formula & symmetry & system & theory & remark & result & lab value \\
\hline
Hg2PbSiP4 & I-4 & - & r2SCAN & - & G_H 33.32 GPa; E_VRH 85.90 GPa; elastic modulus C11 98.20 GPa; elastic modulus C12 51.69 GPa; elastic modulus C13 54.37 GPa & - \\
C8H8OS2 & P-1, triclinic & +0.5% (001) biaxial strain & r2SCAN+D3(BJ)-ATM & - & V/N 10.4 Å³ per atom & unstrained C8H8OS2 (P-1): volume = 10.56 Å³/atom (123 K, diffraction) \\
B2 PdAl & Pm-3m, cubic & uniaxial ε_[111] = +1%, ε_⊥ = 0 & rev-vdW-DF2 & - & computed band gap E_g 0.00 eV & - \\
ZrSi5N8 & I-4 & - & LDA & - & computed direct band gap 3.383 eV & - \\
Nd3Fe3Ge7 & Amm2 & - & PBE & - & V/N 19.0 Å³ per atom & - \\
rock-salt yttrium mononitride & - & - & GW (G₀W₀@r2SCAN) & - & computed direct band gap 1.268 eV & smallest direct gap = 1.45 eV (powder, optical absorption edge) \\
CO2 & P42/mnm & at 6 GPa & SevenNet-0+D3(BJ) (machine-learned potential) & - & lowest optical-branch frequency at the BZ center (negative for an imaginary mode) 144.2 cm^-1 & - \\
RuGe & Pnma, orthorhombic & - & r2SCAN & - & mass density 9.795 g cm⁻³; average nearest-neighbour interatomic distance 2.495 Å; lattice constant a 5.929 Å; lattice parameter b 3.074 Å; cell parameter along the c axis 6.463 Å; min. NN distance for Ru 2.495 Å & - \\
Ca2LaInSi & I4mm & - & PBEsol & - & computed band gap E_g 0.00 eV & - \\
HfTi2Cr2N5 & R3m, rhombohedral & +0.8% (0001) biaxial strain & LDA & - & net spin moment 0.51 μB/atom & - \\
TiV2CrN4 & P2/m & - & PBEsol & - & average DOS within approximately ±0.4 eV of the Fermi level 0.684 states/eV per atom; spin polarisation in the vicinity of the Fermi level 20.71 %; largest single-site spin moment (m_max) 1.994 Bohr magnetons & - \\
FeCu2Ga & Fm-3m, cubic & under 6 GPa & v2-sregTM & - & average DOS within approximately ±0.2 eV of the Fermi level 0.795 states/eV per atom; mean carrier speed at the Fermi energy 3.766 10⁵ m/s; spin polarisation in the vicinity of the Fermi level -63.64 %; largest single-site spin moment (m_max) 2.715 Bohr magnetons & - \\
Cs4CdSc2Cl12 & R-3m & - & DD-r2SCANH & - & computed band gap E_g 6.73 eV & - \\
Rh2Cu & P2/m, monoclinic & - & MACE-MPA-0 (machine-learned potential) & - & heat of formation 0.08 eV/atom & - \\
CaTiSiGeO7 & P1, triclinic & constrained to the CaZrSiGeO7 lattice & HSE06 & - & computed direct band gap 4.486 eV & - \\
C3H5AuClN & P21/m, monoclinic & under 2 GPa & r2SCAN+D3(BJ) & without LO-TO splitting & ω_max(Γ) 3164 cm^-1 & - \\
NiAgSn2 & P21/m, monoclinic & uniaxial ε_[010] = -4.5%, ε_⊥ = 0 & HSE06 & - & average DOS within approximately ±0.2 eV of the Fermi level 0.270 states/eV per atom; E_strained − E_unstrained 14.59 meV/atom; σ_uniaxial (tensile > 0) -5.269 GPa & - \\
KAcFeH6 & P3m1 & - & DD-r2SCANH & - & computed band gap E_g 3.30 eV & - \\
InGa2 & I4/mmm, tetragonal & - & HSE06 & doubtful: it relaxed to a cell whose proportions differ from the given one's by over 8% & V/N 21.2 Å³ per atom & - \\
HNiSe2 & Pmn21, orthorhombic & - & HSE06 & - & average DOS within approximately ±0.2 eV of the Fermi level 0.108 states/eV per atom & - \\
chalcopyrite BeSiN2 & I-42d & - & PBEsol & - & ΔE (vs. Pca21 phase) -110.0 meV/atom & - \\
Sr2ZrPt3Sb4 & P-4m2, tetragonal & - & PBEsol & - & average DOS within approximately ±0.2 eV of the Fermi level 0.447 states/eV per atom & - \\
VHfTaS6 & R3, rhombohedral & - & SevenNet-l3i5 (machine-learned potential) & doubtful: it includes the strain energy of another functional's geometry & heat of formation -1.13 eV/atom & - \\
CdZn4Se3Te2 & Cm, monoclinic & -0.8% (001) biaxial strain & r2SCAN & - & m_e* 0.11 m₀ & - \\
Ti2RhNiAg2Al2 & P-4m2, tetragonal & - & PET-OMat-S (machine-learned potential) & - & V/N 15.2 Å³ per atom & - \\
indium antimonate (InSbO4) & Cmcm, orthorhombic & - & HSE06 & - & V/N 14.7 Å³ per atom & - \\
GaSc2N3 & Cmcm, orthorhombic & Cmcm configuration, 44% heteroatomic pairs & r2SCAN & - & V/N 12.7 Å³ per atom & - \\
AlB2-type molybdenum diboride & - & -3% (11-20) biaxial strain & r2SCAN & - & V/N 8.4 Å³ per atom & unstrained MoB2 (P6/mmm): volume = 8.14 Å³/atom (diffraction) \\
C2H4N2NiSe4 & P21/c, monoclinic & - & LDA+U & - & hole effective mass (harmonic mean over directions) 1.540 m₀ & - \\
Sr2VNbO6 & C2/m, monoclinic & ↑↓↑↓ spin stacking of (001) planes & PBEsol & - & mass density 5.712 g cm⁻³; average nearest-neighbour interatomic distance 2.086 Å & - \\
WTiS2Se2 & P3m1, trigonal & - & rev-vdW-DF2 & - & average DOS within approximately ±0.2 eV of the Fermi level 0.324 states/eV per atom & - \\
MgPb2ZnS4 & I-4, tetragonal & - & HSE06 & - & computed band gap E_g 1.75 eV & - \\